Calculated properties

| Compound | Space group | Case | experiment | Theory | Remark | Result |
|---|---|---|---|---|---|---|
| Cs2AgGaF6 | Fm-3m, no. 225 | - | - | PBE | without LO-TO splitting | ω_max(Γ) 496 1/cm |
| MgZn5O6 | Cm, no. 8 | (001) in-plane biaxial strain of -1.5% | - | PBEsol | - | computed E_g^dir 1.221 eV |
| SnGaSbSe4 | - | two-dimensional crystal | - | HSE06 | doubtful | CBM depth below vacuum 4.4 eV |
| Hg4Cr2As3I3 | Pm, no. 6 | (100) in-plane biaxial strain of -0.75% | - | PBEsol | - | magnetic moment 0.7 μB/atom |
| Sc2GaAlO6 | P-6m2, no. 187 | - | - | GW (G₀W₀@PBE) | - | computed E_g^dir 5.302 eV |
| MgZn3S2Se2 | P3m1 | +2% uniaxial strain along [1-100] | - | optB88-vdW | - | hole effective mass m_h* harmonically averaged over directions 0.442 m₀ |
| CdZn3O4 | Amm2, no. 38 | - | CdZn3O4 (alloy, P63mc): band gap 2.46 eV (film, near-band-edge luminescence) | GW (G₀W₀@PBE) | - | computed bandgap energy 1.1 eV |
| calcium difluoride | Fm-3m, no. 225 | - | highest zone-centre phonon 323 cm⁻¹ (fluorite, single crystal, 300 K, Raman spectroscopy) | PBEsol | without LO-TO splitting | ω_max(Γ) 320 1/cm |
| CaZrO3 | Cm | - | - | rigid-ion Morse (force field) | - | min. optical phonon freq. at Γ (imag. as negative) 52.39 1/cm |
| K4AgAlSn2 | C2/m, no. 12 | - | - | PBEsol | doubtful: the gap is so narrow that the bands may be inverted | electron band mass 0.31 m₀ |
| AlAgCu2 | P-3m1, no. 164 | - | - | PBEsol | without LO-TO splitting | ω_max(Γ) 321 1/cm |
| BaSrHf2O6 | Imm2, no. 44 | - | - | PET-OMAD-S (machine-learned potential) | - | cell volume per atom 14 Å3/atom |
| rubidium auride | Pm-3m, no. 221 | ε_biax = +2.25% in the (001) plane, all other strains zero | - | HSE06@PBE | - | computed bandgap energy 0.6 eV |
| Ba2VNbO6 | P4/mmm, no. 123 | [001] axis strained uniaxially by +0.75% | - | MS2 | - | average DOS within approximately ±0.2 eV of the Fermi level 0.230 states/eV per atom; spin polarisation near the Fermi level 82.76 % |
| PdAu | P4/nmm | - | - | SevenNet-l3i5 (machine-learned potential) | - | cell volume per atom 17 Å3/atom |
| AgAl | P-6m2, no. 187 | - | - | r2SCAN+rVV10 | - | product of resistivity and electron mean free path in the ab plane 13.62 10⁻¹⁶ Ω m²; out-of-plane (c-axis) ρλ product 12.74 10⁻¹⁶ Ω m² |
| fluorite-type cobalt disilicide | - | (001) in-plane biaxial strain of -1.5% | unstrained CoSi2 (cubic, Fm-3m): density 4.9 g/cm³ (298 K) | PBEsol | - | mass density 5.117 g/cm3; avg. NN distance r_NN 2.298 Å; shortest Co–X distance (X in the first shell) 2.298 Å; first-shell Co bond distance (max.) 2.298 Å; strain along the (001) plane normal 1.919 % |
| CdHgSTe | Pmm2 | - | - | PBEsol | - | computed bandgap energy 0.0 eV |
| cubic aluminium trifluoride | - | (001) in-plane biaxial strain of +2% | unstrained AlF3 (R-3c): band gap 11.0 eV (approximate value) | GW (G₀W₀@PBE) | - | computed E_g^dir 13.00 eV |
| B2NAs | P-4m2, no. 115 | ε_biax = +1% in the (110) plane, all other strains zero | - | r²SCAN | - | min. optical phonon freq. at Γ (imag. as negative) 321.4 1/cm |
| V2SiC | P4/mmm | - | - | PET-OMAD-S (machine-learned potential) | without LO-TO splitting | ω_max(Γ) 563 1/cm |
| HfGe2TiO8 | Pmm2, no. 25 | +3% uniaxial deformation along [010], cell otherwise fixed | - | optB88-vdW | - | computed bandgap energy 1.8 eV |
| CrB-type HfAl | Cmcm, no. 63 | at 15 GPa | - | r²SCAN | - | cell volume per atom 17 Å3/atom |
| InAlO3 | Cm, no. 8 | same cell size and shape as GaAlO3 | - | PBEsol | - | computed bandgap energy 2.0 eV |
| Sc3InN4 | Cmmm, no. 65 | - | - | PBEsol | - | E_form -1.5 eV/atom |
| Ga2PSb | P-4m2, no. 115 | ordered, space group P-4m2, 50% unlike pairs | - | SevenNet-0 (machine-learned potential) | - | cell volume per atom 25 Å3/atom |
| Ba3HfTi2O9 | P4/mmm | at 3 GPa | - | PBEsol | - | change in cell volume -1.628 % |
| CoCuAl | Pmmm | - | - | r²SCAN | doubtful | cell volume per atom 15 Å3/atom |
| TiSn2S3Se3 | P3m1, no. 156 | (0001) in-plane biaxial strain of -1.6% | - | rev-vdW-DF2 | - | computed bandgap energy 0.0 eV |
| Al4P3As | I-42m, no. 121 | - | - | PBEsol | - | E_form -0.5 eV/atom |
| Sn2GeSi | Pmm2, no. 25 | (001) in-plane biaxial strain of -1% | - | LDA | - | strain energy per atom 1.662 meV per atom; average in-plane stress (tensile positive) -0.994 GPa |
| ScGa2AlN4 | Pm, no. 6 | - | - | PBEsol | doubtful: it includes the strain energy of another functional's geometry | E_form -1.0 eV/atom |